Compound & Symmetry & System & Functional & Remark & Result & experiment \\
\hline
MnFe2MgN & #123 & biaxially strained by +1% in the (001) plane & SOGGA & - & magnetic moment 0.83 μB/atom & - \\
K2Li4SbAs & #25 & biaxially strained by +1.5% in the (001) plane & DD-r2SCANH & - & strong optical absorption onset E_onset at 10 μm⁻¹ 3.044 eV; reflectance at 589 nm 20.08 %; refractive index n (λ = 589 nm) 2.623; k at 589 nm 0.049; refractive index n (λ = 193 nm) 1.043; k at 193 nm 1.866 & - \\
Ta7W & R-3m & - & SevenNet-l3i5 (machine-learned potential) & - & atomic volume 18.1 Å^3/atom & - \\
paratellurite (TeO2) & - & +1% strain applied along the [001] axis & DFT-LDA & - & E_strain 0.482 meV/atom; axial stress under uniaxial loading (tensile positive) 1.441 GPa & - \\
Fe4SnC2Se & #187 & - & rMS-RPBEl & - & formation energy from the elements 0.27 eV atom⁻¹ & - \\
Lu2S3 & #62 & in the Sb2S3 lattice & r2SCAN+D3(BJ) & doubtful & k at 589 nm 0.029 & - \\
alpha-cristobalite GeO2 & - & - & r2SCAN meta-GGA & doubtful: two programs disagree under PBEsol & atomic volume 14.7 Å^3/atom & GeO2 (P42/mnm): volume 9.22 Å³/atom (diffraction) \\
RhAu8 & #139 & -1.5% strain applied along the [001] axis & PET-OMat-S (machine-learned potential) & - & atomic volume 17.5 Å^3/atom & - \\
C12H12N2S2 & P-1 & - & HSE06+BSE & - & binding energy of the lowest Q = 0 exciton 1.876 eV; optical gap (lowest bright exciton) 2.427 eV & - \\
Sc2VPO8 & #119 & at p = 1.5 GPa & LAK & - & atomic volume 11.3 Å^3/atom & - \\
AuPbBi & #216 & - & r2SCAN meta-GGA & - & mass per unit volume 11.82 g/cm3; mean NN distance 3.035 angstrom; cell parameter a 7.010 angstrom; shortest Au nearest-neighbor distance 3.035 angstrom & - \\
Cu4ZnCdAl2Te8 & #38 & biaxially strained by -0.5% in the (001) plane & r2SCAN meta-GGA & - & density of electronic states g(E) within roughly 0.4 eV on either side of the Fermi level 0.455 states/eV per atom; E_strain 0.124 meV/atom; average in-plane stress (σxx + σyy)/2 (tensile > 0) -0.295 GPa & - \\
Sn4SSe3 & #12 & -1.6% strain applied along the [001] axis & DFT-LDA & - & atomic volume 25.5 Å^3/atom & - \\
TaP & #109 & biaxially strained by -3% in the (100) plane & r2SCAN meta-GGA & - & atomic volume 15.2 Å^3/atom & - \\
Ti3VN4 & #65 & biaxially strained by -1.5% in the (001) plane & r2SCAN meta-GGA & - & atomic volume 9.1 Å^3/atom & - \\
RbAmO2F2 & #166 & - & r2SCAN meta-GGA & - & magnetic moment 0.67 μB/atom & - \\
KAlZr2O6 & #47 & - & SevenNet-l3i5+D3(BJ) (machine-learned potential) & - & Hill shear modulus 36.42 GPa; VRH Young's modulus 101.1 GPa; ν_VRH 0.387; isotropic aggregate VP 7.128 km/s; aggregate shear-wave velocity VS 3.056 km/s; Debye temperature derived from elastic moduli 420.0 K & - \\
Pb2CaB6O12 & R-3 & - & rev-vdW-DF2 & - & atomic volume 11.9 Å^3/atom & - \\
Ga5N2P2As & #44 & - & MACE-MPA-0 (machine-learned potential) & - & lowest zone-centre optic mode frequency (negative when imaginary) 61.52 cm^-1 & - \\
Ba5Mn5O13 & #83 & - & r2SCAN meta-GGA & - & formation energy from the elements -2.55 eV atom⁻¹ & - \\
RbCd4P2As & R-3m & - & mBEEF & doubtful: the gap is so narrow that the bands may be inverted & electron band mass 0.03 m_0 & - \\
MoWO6 & #99 & -2.4% strain applied along the [110] axis & HSE06@PBE & - & calculated energy band gap 1.40 eV & - \\
Sc3Ru2Ga & #123 & +2% equibiaxial strain in (001), other strain components zero & HSE06 hybrid DFT & - & density of electronic states g(E) within roughly 0.2 eV on either side of the Fermi level 0.355 states/eV per atom; E_strain 12.81 meV/atom; average in-plane stress (σxx + σyy)/2 (tensile > 0) 5.635 GPa & - \\
C7H7NO3S & #2 & - & SCAN+rVV10 & - & calculated energy band gap 1.91 eV & - \\